Computed values

compound; space group; case; method; remark; result; expt.
tetragonal ordered HgSe0.5Te0.5; P-4m2; P-4m2 site ordering, fraction of unlike pairs = 33%; Stillinger-Weber (force field); -; volume 31 Å3/atom; -
zincblende magnesium telluride; -; under 1.5 GPa; WC; -; electron effective mass 0.17 m₀; -
orthorhombic ordered Ga0.4Al0.6N; Imm2; -; mBJ; -; calculated E_g (direct) 4.182 eV; Ga0.4Al0.6N (alloy, wurtzite, P63mc): band gap 4.72 eV (film, 295 K, optical transmission)
AgSnCl3; P1; -; TASK; doubtful; orientationally averaged effective hole mass (harmonic average) 1.449 m₀; -